DFT results

Within PET-MAD-S 1.6+D3(BJ) (machine-learned potential), Bi₂TeSe (P3m1) is found to have an enthalpy of formation of -0.31 eV/atom.
Within DFT-PBE, L12 VPt₃ is found to have an enthalpy of formation of -0.43 eV/atom. Experiment gives VPt3 (I4/mmm) a formation enthalpy of -110 kJ/mol (direct synthesis calorimetry at 1473 K).
Within PET-OMAD-S (machine-learned potential), TaV₄ (C2/m) is found to have an enthalpy of formation of 0.04 eV/atom.
Within PET-OMat-S+D3(BJ) (machine-learned potential), WMoS₂Se₂ (Pm) is found to have an enthalpy of formation of -0.80 eV/atom.
Within vdW-DF, Y₂Sc₃InAl₂N₈ (Pm) (remark: doubtful: it includes the strain energy of another functional's geometry) is found to have an enthalpy of formation of -1.55 eV/atom.
Mg2Sc2InGaC4 (I-42m) was studied in DFT-PBEsol, where its enthalpy of formation equals 0.51 eV/atom.
In₃Ga₃As₂P₄ (Cm) was studied in DFT-PBEsol, where its enthalpy of formation equals -0.25 eV/atom.
Within AM05, Y₃ScO₆ (R3) is found to have an enthalpy of formation of -3.59 eV/atom.
HfSeTe (P3m1) was studied in PBE+D3(BJ), where its enthalpy of formation equals -1.07 eV/atom.
SrCuP (P6₃/mmc) was studied in DFT-PBE, where its enthalpy of formation equals -0.84 eV/atom.
KMnS₂ (C2/c) was studied in revPBE (remark: doubtful: it includes the strain energy of another functional's geometry), where its enthalpy of formation equals -0.92 eV/atom.
Within DFT-PBEsol, TaMoC2 (P-6m2) is found to have an enthalpy of formation of -0.24 eV/atom.
Within DFT-PBE, K₃RbCd₄Cl₁₂ (Im-3m) is found to have an enthalpy of formation of -1.47 eV/atom.
Within DFT-PBE, Ca₂ZnSn (Amm2) is found to have an enthalpy of formation of -0.46 eV/atom.
LiGaSSe (Pmn2₁) was studied in BLYP (remark: doubtful: it includes the strain energy of another functional's geometry), where its enthalpy of formation equals -0.92 eV/atom.
Within DFT-PBE, InScO3 (C2/m) (remark: doubtful: it includes the strain energy of another functional's geometry) is found to have an enthalpy of formation of -2.48 eV/atom.
Within SevenNet-0 (machine-learned potential), GaAl₃O₆ (R3) is found to have an enthalpy of formation of -2.75 eV/atom.
Within DFT (LDA), Zr2Fe (I4/mcm) (remark: doubtful: it includes the strain energy of another functional's geometry) is found to have an enthalpy of formation of -0.17 eV/atom.
zinc metasilicate (ZnSiO₃) (C2/m) was studied in rVV10 (remark: doubtful: it includes the strain energy of another functional's geometry), where its enthalpy of formation equals -2.19 eV/atom. Experiment gives ZnSiO3 (phase not stated) a formation enthalpy of -1262 kJ/mol.
Ba₄CdSnAs₄ (Cm) was studied in DFT-PBEsol, where its enthalpy of formation equals -0.90 eV/atom.
Within PET-OMAD-S (machine-learned potential), Ta4AsP3 (C2) is found to have an enthalpy of formation of -0.91 eV/atom.
Within MACE-MPA-0 (machine-learned potential), Mn₃Co₃AsP₂ (P-62m) is found to have an enthalpy of formation of -0.50 eV/atom.
Pb₂HfTiO₆ (P4/mmm) was studied in DFT-PBE (remark: doubtful: it includes the strain energy of another functional's geometry), where its enthalpy of formation equals -2.41 eV/atom.
Within DFT-PBE, L12 La3In (Pm-3m) is found to have an enthalpy of formation of -0.30 eV/atom.
Within PET-OMAD-S+D3(BJ) (machine-learned potential), Cd₄Mg₃ZnTe₈ (I-4m2) is found to have an enthalpy of formation of -0.45 eV/atom.
Within PBE+D3(BJ), AlBN₂ (Imm2) is found to have an enthalpy of formation of -0.94 eV/atom.
Within rev-vdW-DF2, Sn2Ge2Se3Te (Pm) is found to have an enthalpy of formation of -0.29 eV/atom.
indium sulphide (In₂S₃) (P6₁) was studied in DFT-PBE (remark: doubtful: it includes the strain energy of another functional's geometry), where its enthalpy of formation equals -0.52 eV/atom. Measurements on In2S3 (I41/amd) find a formation enthalpy of -355.8 kJ/mol (298 K).
Fe6ZnHgC2 (Fm-3m) was studied in MACE-MPA-0 (machine-learned potential), where its enthalpy of formation equals 0.12 eV/atom.
RbLiO (P6₃/mmc) was studied in r²SCAN+rVV10 (remark: doubtful: it includes the strain energy of another functional's geometry), where its enthalpy of formation equals -1.49 eV/atom.
Within DFT-PBEsol, Co2PtCu (Pmmm) is found to have an enthalpy of formation of 0.04 eV/atom.
In₃P₂As (Cm) was studied in DFT (LDA) (remark: doubtful: it includes the strain energy of another functional's geometry), where its enthalpy of formation equals -0.20 eV/atom.